MACE-MPA-0 (machine-learned potential) gives Mn6AgZnN2 [P4/mmm, #123] (remark: without LO-TO splitting) a highest Γ-point phonon frequency of 573 cm^-1.

SevenNet-l3i5 (machine-learned potential) gives NbCrCN [P3m1, #156] ((11-20) biaxial strain, ε = +2%) an E(ε) − E(0) of 9.997 meV/atom and a mean in-plane normal stress in the tension-positive convention of 5.822 GPa.

DFT-PBE predicts that In4Ga2Sb3As3 [P-4m2, #115] (+2% uniaxial strain parallel to [110]) has a mean atomic volume of 31.1 Å3/atom.

PET-MAD-S 1.6 (machine-learned potential) gives InGaAsSb [Pmm2, #25] a lowest optical phonon frequency at Γ (imaginary shown as negative) of 57.81 cm^-1.

DFT-PBE predicts that Ba2ZrPbO6 [P4/mmm, #123] (remark: doubtful) has a lowest optical phonon frequency at Γ (imaginary shown as negative) of -67.02 cm^-1.

PET-MAD-S 1.6 (machine-learned potential) predicts that CoCuSn2 [P-6m2, #187] (-3% uniaxial strain parallel to [11-20]) has an E(ε) − E(0) of 2.555 meV/atom and a σ_uniaxial (tensile > 0) of -1.640 GPa.

DFT-PBEsol gives FeB-type MnB ((001) biaxial strain, ε = +1.5%) a calculated band gap Eg of 0.00 eV. Measurements on unstrained MnB (Pnma) find a band gap of 0 eV (a metal, no gap).

PBE+D3(BJ) predicts that CdSnS2 [R3m, #160] (-1.5% uniaxial strain parallel to [1-100]) (remark: doubtful) has a static k value of 13.4.

DFT-PBEsol gives TaNbAs2 [Imm2, #44] ((100) biaxial strain, ε = +2.4%) an E(ε) − E(0) of 15.31 meV/atom and a mean in-plane normal stress in the tension-positive convention of 5.913 GPa.

DFT-PBE gives fcc Ti a mean density of states in a window of roughly ±0.4 eV centred on EF of 1.708 states/eV per atom and a Γ-point frequency of the computational cell's topmost phonon branch of 218.9 cm^-1.

DFT-PBE predicts that a nanosheet of ZrSeTe (lattice fixed to that of MoSeTe) (remark: doubtful) has a work function Φ of 4.41 eV.

PET-OMat-S (machine-learned potential) gives WMoS2Se2 [P3m1, #156] (remark: doubtful: it includes the strain energy of another functional's geometry) a formation energy of -0.72 eV atom⁻¹.

DFT (LDA) predicts that W6RhPt [P4/mmm, #123] ((001) biaxial strain, ε = -1%) has a mean density of states in a window of roughly ±0.2 eV centred on EF of 0.874 states/eV per atom.

PBE+U predicts that Lu3CrO6 [Cmc21] has a mean atomic volume of 12.5 Å3/atom.

DFT-r2SCAN predicts that Cs2SnSe3 [C2/m, #12] (remark: doubtful) has a hole conductivity effective mass (directional harmonic mean) of 1.688 m_e.

PBE+D4 predicts that Ba2CuTeO6 [I4/mmm, #139] has a maximum spin magnetic moment on a single atom of 0.728 Bohr magnetons.

DFT-HSE06 gives Cu2ZnZrS4 [I-4, #82] a calculated direct band gap of 2.498 eV.

revTPSS gives LiBO2 [P21/c] a calculated band gap Eg of 5.81 eV. Experimentally, it has an optical gap of 7.56 eV (vacuum-UV transmission cutoff).

SevenNet-l3i5 (machine-learned potential) predicts that Pb2ZrSnO6 [P4/mmm, #123] has a G_Hill of 74.00 GPa, a Young's modulus (Voigt–Reuss–Hill average) of 190.6 GPa, a C11 of 246.9 GPa, a C12 of 119.3 GPa, a C13 of 86.92 GPa and a C33 of 266.1 GPa.

DFT-PBEsol gives Ga4N3P [P-43m, #215] (lattice fixed to that of Al4N3P) a bulk modulus of 186 GPa.

DFT-PBE gives ScBN2 [P3m1, #156] a calculated band gap Eg of 2.11 eV.

SCAN predicts that BaSrCrBiSe6 [F-43m] has a net magnetic moment μ of 0.31 Bohr magnetons per atom.

DFT-r2SCAN gives TiWCoAl [Pmmm] a mean density of states in a window of roughly ±0.2 eV centred on EF of 1.016 states/eV per atom and a ⟨vF⟩ of 3.192 10⁵ m/s.

MACE-MPA-0 (machine-learned potential) predicts that ZrPtNi2Si4 [Pm, #6] (+4.5% shear, axes [010] and [001]) has an E(ε) − E(0) of 4.043 meV/atom and a shear stress of 1.927 GPa.